| crystal | space group | system | functional | remark | result | experiment |
|---|---|---|---|---|---|---|
| FeMn2CSn | P4/mmm | at 2 GPa | PBE | - | density of states N(E) averaged over approximately E_F ± 0.2 eV 0.912 states/eV per atom; spin polarisation in the vicinity of the Fermi level -13.40 %; maximum site-projected spin moment 1.306 Bohr magnetons | - |
| MoPbS₂Se₂ | Cm | - | rev-vdW-DF2 | - | density of states N(E) averaged over approximately E_F ± 0.2 eV 0.434 states/eV per atom | - |
| TiNiSi4 | R-3m | +1% uniaxial strain along [11-20] | PBE | - | density of states N(E) averaged over approximately E_F ± 0.2 eV 0.345 states/eV per atom | - |
| Ru4GeSi | P-6m2 | - | LDA | - | density of states N(E) averaged over approximately E_F ± 0.2 eV 1.468 states/eV per atom; maximum site-projected spin moment 0.000 Bohr magnetons | - |
| manganese arsenide (MnAs) | F-43m | - | optB88-vdW | - | density of states N(E) averaged over approximately E_F ± 0.2 eV 0.865 states/eV per atom; mean Fermi speed 4.506 10⁵ m/s; spin polarisation in the vicinity of the Fermi level -7.78 %; maximum site-projected spin moment 3.428 Bohr magnetons; E − E(Pnma) 450.2 meV per atom | MnAs (P63/mmc): ordered moment 3.3 μB (for Mn, 4 K, neutron diffraction) |
| hcp lithium | P6₃/mmc | - | rSCAN | - | density of states N(E) averaged over approximately E_F ± 0.2 eV 0.453 states/eV per atom | - |
| bcc platinum | - | - | WC | doubtful | density of states N(E) averaged over approximately E_F ± 0.2 eV 0.998 states/eV per atom | - |
| θ-dinickel silicide | P6₃/mmc | P = 6 GPa | PBEsol | - | density of states N(E) averaged over approximately E_F ± 0.2 eV 0.552 states/eV per atom | - |
| GaHgSSe | - | nanosheet, biaxially strained in plane by +1% | r2SCAN | - | density of states N(E) averaged over approximately E_F ± 0.2 eV 0.386 states/eV per atom | - |
| Ta5Nb | Pmmm | - | PBE | - | density of states N(E) averaged over approximately E_F ± 0.2 eV 1.169 states/eV per atom | - |
| NiCo₃GeSi₃ | R3 | +2% biaxial strain parallel to (0001), zero out-of-plane strain | revTPSS | - | density of states N(E) averaged over approximately E_F ± 0.2 eV 0.401 states/eV per atom | - |
| NiCoHfY | Pmc2₁ | uniaxial [100] strain of +2.4% | SCAN | - | density of states N(E) averaged over approximately E_F ± 0.2 eV 0.701 states/eV per atom | - |